First-principles data

Formula	Symmetry	System	Functional	Remark	Result	experiment
MgSnPb3Se3Te2	Cm	-	HSE06@PBE	-	calculated energy gap 0.77 eV	-
Ta2O5	Cmmm	(010) surface, 6.5 Å film	PW91	doubtful: it includes the strain energy of another functional's geometry	surface formation energy 0.67 J/m2	-
SbVSe4	P2/m	sheet, 1 layer	PBE+D3(BJ)	doubtful: the cell's symmetry or starting geometry may have kept it from a lower structure	average nearest-neighbour interatomic distance 2.547 Å	-
Ga₅AlSb₆	P3m1	neutral Ga vacancy (site 1 of 5), 36-atom cell	DFT (LDA)	-	largest atomic spin magnetic moment 0.199 Bohr magnetons	-
MgZn2O3	C2/m	neutral Zn vacancy (site 2 of 2), 24-atom cell	WC	-	net spin magnetic moment per cell 1.982 Bohr magnetons; largest atomic spin magnetic moment 0.203 Bohr magnetons	-
SnSeTe	-	As substituting for Se in a sheet, 25% As	DFT (r2SCAN)	doubtful	vacuum work function 5.06 eV	-
common salt (NaCl)	-	(110) face, 4.0 Å film	HSEsol	-	EA 1.71 eV	NaCl (Fm-3m): electron affinity 0.5 eV
rock-salt caesium fluoride	Fm3̄m	-	rSCAN	-	conduction-band effective mass 0.41 mₑ	-
theophrastite (H₂NiO₂)	-	free-standing 2D crystal, 3 layers	DFT (r2SCAN)	-	IP 2.81 eV	-
elemental magnesium (Mg)	R3̄m	(101̄1) face, 11.0 Å film	DFT (LDA)	-	density of states N(E) averaged over approximately E_F ± 0.2 eV 0.411 states/eV per atom	-
Nb₂CN	R3̄m	Bi replacing Nb, 1 in 14	MACE-MPA-0 (machine-learned potential)	-	ΔE_sub 5.39 eV	-
ordered GeSe₀.₅Te₀.₅	P2₁/m	free-standing 2D crystal, 1 layer	vdW-DF-cx	-	IP 4.34 eV	-
zinc-blende ZnO	-	-	DFT-PBE	-	G_VRH 40.71 GPa; E_Hill 110.6 GPa; C11 156.4 GPa; C12 116.2 GPa; C44 65.02 GPa; ν_H 0.358	ZnO (P63mc): Young's modulus 123.5 GPa (bulk reference value, conventional grain size), Poisson's ratio 0.345 (isotropic average of measured elastic constants); ZnO (wurtzite, P63mc): shear modulus 45 GPa
ordered W₀.₅Mo₀.₅Se₂	Cm	-	r2SCAN+D3(BJ)	-	volume per atom 20.5 A^3/atom	-
ordered Mg₀.₅Cd₀.₅Te	I4̄2d	(110) face, 9.1 Å film	MACE-MPA-0 (machine-learned potential)	-	surface formation energy 0.23 J/m2	-
indium oxide bromide (InOBr)	Pmmn	S replacing Br, 25% S	r2SCAN+D3(BJ)	-	net spin magnetic moment per cell 0.999 Bohr magnetons; largest atomic spin magnetic moment 0.543 Bohr magnetons	-
ordered W₀.₅Mo₀.₅N	P3m1	(112̄0) face, 4.4 Å film	DFT-PBE	doubtful: it includes the strain energy of another functional's geometry	surface formation energy 1.33 J/m2	-
WSSe	R3m	free-standing 2D crystal, 2 layers	DFT (LDA)	-	calculated direct band gap 1.274 eV	WSSe (alloy, P63/mmc): optical gap 1.77 eV (1 layer, micro-photoluminescence peak)
ordered Hf₀.₂₅Zr₀.₇₅O₂	P4̄2m	-	hybrid DFT (HSE06)	-	calculated widest gap in the density of states around E_F 5.783 eV; calculated highest occupied to lowest unoccupied eigenvalue gap 5.783 eV	-
cubic perovskite caesium tin iodide	-	-	PET-OMAD-S (machine-learned potential)	-	volume per atom 45.8 A^3/atom	CsSnI3 (Pnma): volume 43.59 Å³/atom (300 K, diffraction)
ScTaAl2	Pmn21	(100) surface, 5.7 Å film	DFT-PBE	-	density of states N(E) averaged over approximately E_F ± 0.2 eV 0.894 states/eV per atom	-
Hf2SnS6	C2/m	sheet, 1 layer	r2SCAN+D3(BJ)	-	IP 6.90 eV	-
Ni₅Au₇AgIn₃	Amm2	Al replacing In (next to 10 Au and 2 Ni), 1 in 6	PET-OMAD-S (machine-learned potential)	-	ΔE_sub -0.70 eV	-
CoCuSn	P6₃/mmc	-	SevenNet-0 (machine-learned potential)	-	E_f 0.17 eV/atom	-
platinum (Pt)	-	-	SCAN	-	density of states N(E) averaged over approximately E_F ± 0.4 eV 1.419 states/eV per atom; intraband plasma frequency ω_p (isotropic average) 9.136 eV; product of resistivity and electron mean free path, averaged over directions 3.518 10⁻¹⁶ Ω m²	plasma energy 5.15 eV (Drude fit by eye to infrared optical constants)
6H-SiC	P63mc	neutral C-on-Si antisite (site 2 of 3), 48-atom cell, C-rich	WC	doubtful: it includes the strain energy of another functional's geometry	formation enthalpy 2.89 eV	-
zinc-blende gallium mononitride	F4̄3m	(110) face, 9.7 Å film	DFT-PBEsol	-	IP 5.71 eV	GaN (P63mc): ionisation energy 7.5 eV (p-type; sum of electron affinity and band gap)
beta-trisilicon tetranitride	-	(0001) face, 5.8 Å film	DFT-PBEsol	-	IP 6.24 eV	-
CdHgSTe	Pmm2	Au replacing Cd, under +2% of biaxial strain in the (001) plane ({001} on the underlying tetragonal axes), 12.5% Au	DFT-PBE	doubtful: the moment doesn't fit the electron count, so bands are partly filled on this k-mesh	net spin magnetic moment per cell 0.700 Bohr magnetons; largest atomic spin magnetic moment 0.093 Bohr magnetons	-
MgAg	Pm3̄m	-	DFT-PBE	-	density of states N(E) averaged over approximately E_F ± 0.2 eV 0.272 states/eV per atom; average Fermi velocity 12.81 10⁵ m/s	-
SnGeSc₄Te₈	C222	-	AM05	doubtful: the gap is so narrow that the bands may be inverted	conduction-band effective mass 0.43 mₑ	-
MnFeNi₂	Pmmm	(110) face, 8.1 Å film	DFT-PBEsol	not the ground state	magnetization M 1.75 μB/atom	-